Simulation summary

optB88-vdW gives CrF2 (space group P21/c) a spin magnetic moment of Cr of 3.01 Bohr magnetons. In experiments on it, the ordered moment is 3.6 μB (for Cr, give or take 0.2, at 1.9 K, by neutron diffraction, on a powder). HSE06+D3 gives CdSiP2 (space group I-42d) a theoretical electronic band gap of 1.93 eV. Experimentally, CdSiP2 (I-42d) has a band gap of 2.2 eV (chalcopyrite, 0 K). LAK predicts that Na2SiO3 (space group Cmc21, #36) has a heat of formation of -2.58 eV atom⁻¹. In the lab, Na2SiO3 (Cmc21) shows a formation enthalpy of -1561.5 kJ/mol, or -2.6973 eV/atom (orthorhombic, 298 K). PET-OMat (a learned potential that was trained on PBE), at its own relaxed structure and not DFT's gives CaC2-type LuC2 a heat of formation of -0.20 eV atom⁻¹. In experiments on it, the formation enthalpy is -117 kJ/mol (298 K). vdW-DF3-opt2 gives NbIr (space group P4/mmm) a K0 of 273 GPa. In the lab, it shows a bulk modulus of 301 GPa (CuAu type). PBE0 predicts that A15 Nb3Ir has a heat of formation of -0.59 eV atom⁻¹. LAK gives Ca4Al6WO16 (space group I-43m, #217) a volume of 15.3 Å³/atom. In experiments on Ca4Al6WO16 (I-43m), the volume is 14.85 Å³/atom (diffraction). revTPSS gives xenotime TmPO4 a C33 of 379 GPa, a C44 of 81.3 GPa and a C66 of 19.9 GPa. Experiment gives it a C44 of 67 GPa (zircon, earlier measurement) and a C66 of 16 GPa (zircon, earlier measurement). PBE0 predicts that post-perovskite CaIrO3 has a lattice constant a of 3.161 Å, a b-axis lattice constant of 9.848 Å and a c-axis length of 7.232 Å. Measurements on CaIrO3 (Cmcm) find a = 3.147, b = 9.869, c = 7.302 Å (298 K, diffraction, on the paper's own axes). HSE06+D3 predicts that parascandolaite (KMgF3) has a lattice constant a of 3.959 Å. Experimentally, KMgF3 (Pm-3m) has a = 4 Å (perovskite). vdW-DF3-opt2 gives AlAs a K0 of 69 GPa. Measurements on AlAs (F-43m) find a bulk modulus of 77 GPa (zincblende). DFT-HSE06 predicts that Pb2NbO2(SeO3)2Cl (space group P21, #4) has a volume of 17.3 Å³/atom. In the lab, it shows a volume of 16.40 Å³/atom (293 K, diffraction). vdW-DF2 gives B1 AgBr a K0 of 34 GPa. When it is measured, the bulk modulus is 40.5 GPa (300 K). revPBE gives Eu2W3O12 (space group C2/c) a net magnetic moment μ of 0.71 μB/atom. DFT-PBE gives rock-salt LiBr a heat of formation of -1.54 eV atom⁻¹. In experiments on LiBr (Fm-3m), the formation enthalpy is -1.82 eV/atom (NaCl type, 298 K). MS2 gives Na3Sn2ClF6 (space group R-3c, #167) a lattice constant a of 5.712 Å and a c-axis length of 43.194 Å. When Na3Sn2ClF6 (R-3c) is measured, a = 5.741, c = 43.503 Å (296 K, X-ray diffraction). r2SCANh predicts that dhcp La has a spin magnetic moment of La of 0.00 Bohr magnetons. DFT-r2SCAN predicts that Ba(N3)2 (space group P21/m) (on the r2SCAN+D4 structure) has an optical dielectric constant of 2.95. MS2 predicts that Ni2P (space group P-62m, #189) has a net magnetic moment μ of 0.00 μB/atom. PBE0 predicts that Fe2Ge3 (space group P-4c2, #116) has a volume of 14.8 Å³/atom. vdW-DF2 gives Co2MnSn (space group Fm-3m) a spin magnetic moment of Co of 1.00 Bohr magnetons and a spin magnetic moment of Mn of 3.20 Bohr magnetons. Experimentally, it has an ordered moment of 0.75 μB (L2_1, for Co) and an ordered moment of 3.6 μB (L2_1, for Mn). DFT-PBEsol predicts that cubic CsSnCl3 (space group Pm-3m) has a lattice constant a of 5.516 Å. Experiment gives it a = 5.589 Å (powder XRD). r2SCAN+D3 predicts that LaIr2 (space group Fd-3m, #227) has a heat of formation of -0.78 eV atom⁻¹. DFT-HSE06 gives Rb3Ta2AsS11 (space group Cc) a theoretical direct gap Eg^dir of 2.93 eV. In experiments on it, the optical gap is 2.21 eV (powder, electronic absorption spectroscopy).